Within LDA, manganese pyrophosphate [P21/c] (+0.8% equibiaxial strain in (001)) (remark: not the ground state) is found to have a hole effective mass (harmonic mean over directions) of 1.601 mₑ, a maximum site-projected spin moment of 4.464 Bohr magnetons, a strain energy of 0.596 meV atom⁻¹ and an average in-plane stress (σxx + σyy)/2 (tensile > 0) of 1.304 GPa.

Cd2SnSiO6 [R3] was studied in r2SCAN+D3(BJ) (remark: doubtful), where its hole effective mass (harmonic mean over directions) equals 2.442 mₑ.

Within optB88-vdW, GeSiO4 [C2] (remark: doubtful) is found to have a hole effective mass (harmonic mean over directions) of 3.528 mₑ.

Within GGA-PBE, CaAl2ZrO6 [I-42m] is found to have a hole effective mass (harmonic mean over directions) of 1.045 mₑ.

Zn7S6Se [Imm2] (-1.5% biaxial strain in (001), no Poisson relaxation) was studied in LDA, where its hole effective mass (harmonic mean over directions) equals 0.410 mₑ, its strain energy equals 5.404 meV atom⁻¹ and its average in-plane stress (σxx + σyy)/2 (tensile > 0) equals -3.150 GPa.

2H-silicon carbide (+2.25% [1-100]/[0001] shear strain) was studied in GGA-PBE, where its hole effective mass (harmonic mean over directions) equals 0.682 mₑ, its strain energy equals 2.515 meV atom⁻¹ and its shearing stress equals 3.403 GPa. In the lab, SiC (6H, P63mc) shows a hole mass of 1 m_e (p-type, Hall measurements).

chalcopyrite copper gallium sulfide was studied in LDA, where its hole effective mass (harmonic mean over directions) equals 0.257 mₑ. Measurements on it find a hole mass of 0.69 m_e (single crystal, Hall-effect analysis).

MgSn7O8 [R3m] was studied in GGA-PBEsol (remark: doubtful: the gap is so narrow that the bands may be inverted), where its hole effective mass (harmonic mean over directions) equals 3.996 mₑ.

Within r²SCAN, PbSi2N4 [P21/m] (remark: doubtful) is found to have a hole effective mass (harmonic mean over directions) of 1.582 mₑ.

Within LDA, α-cristobalite-like CO2 [P41212] is found to have a hole effective mass (harmonic mean over directions) of 1.402 mₑ.

Within r²SCAN, In2Ga2AlP5 [R3m] (-1.2% biaxial strain in the (0001) plane) is found to have a hole effective mass (harmonic mean over directions) of 0.297 mₑ, a strain energy of 3.740 meV atom⁻¹ and an average in-plane stress (σxx + σyy)/2 (tensile > 0) of -2.184 GPa.

Sc7AlN8 [Fmm2] was studied in GGA-PBEsol, where its hole effective mass (harmonic mean over directions) equals 0.362 mₑ.